First-principles data

When TaNbO5 [P21/m] is calculated with PBE (remark: doubtful: it includes the strain energy of another functional's geometry), the formation energy is -2.8 eV per atom.

When ordered SnS0.5Se1.5 [P3m1] (ε_biax = +1% in the (0001) plane) is calculated with HSE06@PBE, the computed smallest direct gap is 1.433 eV.

When ordered Ga0.5Al0.5N [P3m1] (P3m1 site ordering, fraction of unlike pairs = 50%) is calculated with PET-OMat-S (machine-learned potential), the energy relative to the P3m1 order with 33% unlike pairs is 0.917 meV/atom.

When ordered Ba0.5Sr0.5Ga4 [C2/m] is calculated with PBE, the volume is 23 Å³ per atom.

We ran LAK on Al1 Ga1 In1 P3 [P3m1] (ε_biax = +2% in the (10-10) plane) and found that its computed smallest direct gap is 1.877 eV.

When Heusler Ni2MnSn [Fm-3m] is calculated with PBEsol, the density of states within about 0.2 eV of the Fermi level is 0.657 states/eV per atom, the mean Fermi velocity is 4.358 10⁵ m/s, the spin polarisation near the Fermi level is -28.25 % and the largest spin moment on one atom is 3.356 μB.

When Hg1 Sc1 V1 [I4mm] is calculated with PET-OMat-S (machine-learned potential) (remark: not the ground state), the lowest optical phonon at the zone centre (negative if imaginary) is 108.0 cm⁻¹.

When HfTiVN3 [P3m1] is calculated with PBEsol, the formation energy is -1.7 eV per atom.

We ran MACE-MPA-0 (machine-learned potential) on S1 Se1 Te2 Zn4 [P2/m] (remark: without LO-TO splitting) and found that its highest zone-center phonon is 184 cm⁻¹.

When Ge2 Mg1 N4 Sn1 [Cm] is calculated with r2SCAN, the computed band gap is 1.2 eV.

We ran PBEsol on Lu1 Rb1 Se2 [R-3m] (uniaxially strained by +3% along [0001]) and found that its volume is 29 Å³ per atom. Experimentally, unstrained Lu1 Rb1 Se2 (R-3m) has a volume of 29.06 Å³/atom (153 K, diffraction).

When O13 P2 Pb4 Sn2 [Imm2] (using the Pb4Sn2Sb2O13 cell parameters) is calculated with PBEsol, the mean distance to the nearest neighbour is 1.961 Å and the mean distance from the P site to its 6 nearest neighbours is 1.832 Å.

We ran PBEsol on a sheet of Sb2SeTe2 and found that its lattice constant a is 4.153 Å, its mean distance to the nearest neighbour is 2.935 Å, its height between the outermost atoms is 7.227 Å, its shortest distance from Sb to its first shell of neighbours is 2.803 Å and its longest distance from Sb to its first shell of neighbours is 3.131 Å.

When AgCu2Sn [Pm] is calculated with PET-MAD-S 1.6 (machine-learned potential), the shear modulus (Hill average) is 29.28 GPa, the Young's modulus (Hill average) is 80.02 GPa, the Poisson's ratio (Hill average) is 0.367, the longitudinal speed of sound in a polycrystal is 3.860 km/s, the transverse speed of sound in a polycrystal is 1.771 km/s and the elastic Debye temperature is 237.1 K.

When Mo1 N4 W2 Zr1 [P2/m] (uniaxially strained by +1.6% along [100]) is calculated with PBEsol (remark: doubtful: the k-mesh, or the interpolation on it, may be too coarse), the density of states within about 0.2 eV of the Fermi level is 0.418 states/eV per atom.

When SiS2-type BeCl2 (ε = +4.5% along [001], all other strain components zero) is calculated with r²SCAN+D3(BJ), the mean distance to the nearest neighbour is 2.044 Å, the shortest distance from Be to its first shell of neighbours is 2.044 Å and the longest distance from Be to its first shell of neighbours is 2.044 Å.

We ran MEAM (force field) on Co5 Cu1 [P-6m2] (+3% (0001) biaxial strain, out-of-plane dimension fixed) and found that its energy relative to the unstrained cell is 26.07 meV/atom and its mean in-plane stress, positive in tension is 11.39 GPa.

We ran PET-MAD-S 1.6+D3(BJ) (machine-learned potential) on ordered WS1.25Se0.75 [P3m1] (-1.5% (0001) biaxial strain, out-of-plane dimension fixed) and found that its energy relative to the unstrained cell is 7.897 meV/atom and its mean in-plane stress, positive in tension is -4.541 GPa.

When Hg2 S1 Se1 Te2 Zn2 [P3m1] (uniaxially strained by -3% along [0001]) is calculated with PBE+D4, the computed band gap is 0.0 eV.

When Hf1 O6 Pb2 Zr1 [P4/mmm] is calculated with SevenNet-l3i5 (machine-learned potential), the formation energy is -2.5 eV per atom.

We ran PBE on fluoroperovskite CsCaF3 and found that its computed band gap is 6.9 eV.

We ran GW (G₀W₀@PBE) on Hf1 O4 Sn1 [P-4m2] and found that its computed band gap is 2.9 eV.

We ran PBEsol on WC-type VN [P-6m2] and found that its resistivity times mean free path, ρλ (along c) is 54.59 10⁻¹⁶ Ω m².

We ran PET-OMat-S (machine-learned potential) on Al3 Cu1 [Pm-3m] and found that its volume is 15 Å³ per atom.